First-principles data

NiAg (space group R-3m) by EAM (force field) (remark: without LO-TO splitting) -> maximum zone-center phonon frequency (no LO-TO splitting) 225 cm-1
rhombohedral ordered AlP0.6As0.4 (space group R3m), ε = +2% along [0001], all other strain components zero by DFT (PBE) (remark: without LO-TO splitting) -> maximum zone-center phonon frequency (no LO-TO splitting) 433 cm-1
HfO2 (space group Pca21), +2.4% uniaxial strain along [100], other dimensions held by PET-OMat-S (machine-learned potential) (remark: without LO-TO splitting) -> maximum zone-center phonon frequency (no LO-TO splitting) 712 cm-1; vs experiment: unstrained HfO2 (P21/c): highest zone-centre phonon 773 cm⁻¹ (Raman scattering)
tetragonal MoCoNi (space group I4mm) by MACE-MPA-0 (machine-learned potential) (remark: without LO-TO splitting) -> maximum zone-center phonon frequency (no LO-TO splitting) 212 cm-1
tetragonal Hg2Cd (space group I4/mmm) by DFT (PBE) (remark: without LO-TO splitting) -> maximum zone-center phonon frequency (no LO-TO splitting) 67 cm-1
rhombohedral ordered In1.5Al0.5O3 (space group R3) by DFT (LDA) (remark: without LO-TO splitting) -> maximum zone-center phonon frequency (no LO-TO splitting) 646 cm-1
2H-PbI2 (space group P-3m1), -1.5% biaxial strain in the (0001) plane by PBE+D3(BJ) (remark: without LO-TO splitting) -> maximum zone-center phonon frequency (no LO-TO splitting) 116 cm-1; vs experiment: PbI2 (layered hexagonal, P-3m1): highest zone-centre phonon 94.1 cm⁻¹ (film, 300 K, Raman)
1T-TiSe2 (space group P-3m1), under biaxial strain of +0.75% in the (0001) plane by PBE+D3(BJ) (remark: without LO-TO splitting) -> maximum zone-center phonon frequency (no LO-TO splitting) 308 cm-1